Simulation summary

Task: estimate the SOGGA result for the indium gallium nitride InGa₃N₄ (Pmm2) (at 4 GPa).
Answer: theoretical smallest valence-to-conduction band gap at the same k-point 0.902 eV
In experiments on InGa3N4 (alloy, P63mc), the band gap is 2.55 eV (film, 105 nm, 295 K, optical transmission).